First-principles data

[r²SCAN] TiNbMo5 in Fmm2, No. 42, uniaxial strain ε = +0.5% along [010]: atomic volume = 16.1 A^3/atom
[GGA-PBEsol] Pt3Cu4 in R3m, at 6 GPa: atomic volume = 12.8 A^3/atom
[GGA-PBEsol] AlB2-type scandium diboride: atomic volume = 9.9 A^3/atom; vs experiment: volume = 10.08 Å³/atom (diffraction)
[HSE] Cu2ZnGaTe4 in I-4, No. 82, uniaxial strain ε = +1% along [100]: atomic volume = 27.4 A^3/atom
[SevenNet-0 (machine-learned potential)] CuSi in F-43m, No. 216: atomic volume = 18.9 A^3/atom
[DFT-LDA] hcp copper in P63/mmc, No. 194: atomic volume = 11.0 A^3/atom; vs experiment: Cu (Fm-3m): volume = 11.81 Å³/atom (diffraction)
[r²SCAN] BaCdBiBr in P4/nmm, No. 129: atomic volume = 33.1 A^3/atom
[r2SCAN+rVV10] C2H8N6NiS2 in P21/c, No. 14, pressure: 2 GPa: atomic volume = 9.0 A^3/atom; vs experiment: C2H8N6NiS2 (P21/c) at ambient pressure: volume = 10.35 Å³/atom (293 K, diffraction)
[AM05] Hf2Cu2PbSiAs2 in P-4m2, No. 115: atomic volume = 16.9 A^3/atom
[PET-OMAD-S (machine-learned potential)] CoIrPt4Al8 in C2/m, -2.4% biaxial strain in the (010) plane: atomic volume = 14.3 A^3/atom
[MACE-MPA-0 (machine-learned potential)] Pd6PbSb in Cm, No. 8: atomic volume = 17.2 A^3/atom
[MACE-MPA-0 (machine-learned potential)] Os2Fe4GaSn in Amm2: atomic volume = 13.8 A^3/atom
[HSE] magnesium tin nitride (MgSnN2) in R-3m, No. 166: atomic volume = 11.1 A^3/atom
[HSE06+D3] kawazulite (Bi2Te2Se): atomic volume = 32.6 A^3/atom
[r²SCAN] Ag2Au2Sn in P3m1: atomic volume = 20.8 A^3/atom
[GGA-PBEsol] NiMo2Si2 in C2/m, No. 12, uniaxial strain ε = +1% along [001]: atomic volume = 13.2 A^3/atom
[GGA-PBEsol] Ca2AgBiS4 in P2/m, No. 10: atomic volume = 22.1 A^3/atom
[GGA-PBEsol] Ga3AlAsBi3 in Pmm2, No. 25: atomic volume = 29.3 A^3/atom
[rVV10] AgPbOBr in P4/nmm, No. 129, pressure: 1 GPa: atomic volume = 25.7 A^3/atom
[rVV10] C8H12Se4 in P-1, No. 2: atomic volume = 12.0 A^3/atom
[SevenNet-l3i5 (machine-learned potential)] Au12Sn3Sb in Fmm2, No. 42: atomic volume = 20.0 A^3/atom
[rVV10] C7H5Br2NO2 in P-1, No. 2, uniaxial strain ε = +1.5% along [001]: atomic volume = 12.0 A^3/atom; vs experiment: unstrained C7H5Br2NO2 (P-1): volume = 12.35 Å³/atom (293 K, diffraction)
[CHGNet 0.3.0 (machine-learned potential)] Ag2InSbSe4 in I-4m2, +0.5% biaxial strain in the (001) plane: atomic volume = 23.8 A^3/atom
[GGA-PBEsol] TiZrW2C4 in P2/m, No. 10: atomic volume = 10.7 A^3/atom